DFT results

| Formula | Symmetry | Case | Method | Computed VBM–CBM gap [eV] | expt. |
|---|---|---|---|---|---|
| rocksalt ScN | - | under biaxial strain of +3% in the (001) plane | PBE | 0.0 | unstrained ScN (Fm-3m): band gap = 0.9 eV |
| C40 CrSi₂ | - | uniaxial [0001] strain of +2% | GW (G₀W₀@PBE) | 0.5 | unstrained CrSi2 (P6222): band gap = 0.3 eV (approximate) |
| C1 Hf7 N6 | R-3m | - | SCAN | 0.0 | - |
| O6 Pb1 V2 | C2/m | - | LDA | 2.0 | O6 Pb1 V2 (Pnma): band gap = 2.6 eV |
| Al5 Cu2 Ni3 | P4/mmm | - | WC | 0.0 | - |
| AsAlB2N4 | P3m1 | - | LDA | 0.0 | - |
| Ga1 Na1 Se2 | I4/mcm | constrained to the NaGaTe₂ lattice | GW (G₀W₀@PBE) | 2.4 | - |
| H8 In1 Li3 N4 | I-4 | - | revTPSS | 1.4 | - |
| In1 Lu4 Nb1 O10 | Cc | - | PBE | 2.9 | - |
| Al1 Ga3 N4 | P3m1 | +1.2% shear, axes [0001] and [1-100] | PBE0@PBE | 4.1 | Al0.25Ga0.75N (alloy): optical gap = 4.2 eV (film, nanostructure, 10 K, approximate absorption edge, waveguide layer in GaN quantum dot heterostructure, photoluminescence excitation) |
| F4 Pb1 | I4/mmm | 8 GPa | r²SCAN+D3(BJ) | 2.3 | - |
| S2 Se1 Zn3 | P3m1 | 6 GPa | HSE06@PBE | 3.0 | - |